Au3 Cs4 Pt1 (space group P-3m1) was studied in r²SCAN+rVV10, where its volume equals 37.5 Å³ per atom.

Within DFT-r2SCAN, Pt3 Rb2 S4 (space group Fmmm) is found to have a volume of 25.4 Å³ per atom. Measurements on Pt3 Rb2 S4 (Fmmm) find a volume of 25.59 Å³/atom (diffraction).

Ca3 N4 Zn1 (space group P4/mmm) was studied in DFT-r2SCAN, where its energy of formation equals -0.68 eV per atom.

Within DFT-HSE06, Na1 O4 Ti1 Y1 (space group Pnma) is found to have a calculated band gap of 4.41 eV.

C1 N1 Se1 Tl1 (space group Pbcm) was studied in r²SCAN+rVV10, where its density equals 5.77 g/cm³, its energy above competing phases equals 299 meV/atom and its cohesive energy equals 4.29 eV/atom. Experimentally, C1 N1 Se1 Tl1 (phase not stated) has a density of 5.64 g/cm³ (293 K).

Within DFT-r2SCAN, As4 B2 O21 Si6 (space group P3) is found to have an energy of formation of -2.37 eV per atom.

Within DFT-HSE06, Ba2 O6 Pb1 W1 (space group Fm-3m) is found to have a calculated least direct gap of 2.78 eV, a density of 7.75 g/cm³ and an energy above competing phases of 112 meV/atom.

Within r²SCAN+rVV10, Rb2 Sb1 Se3 Tl1 (space group P213) is found to have a volume of 34.5 Å³ per atom.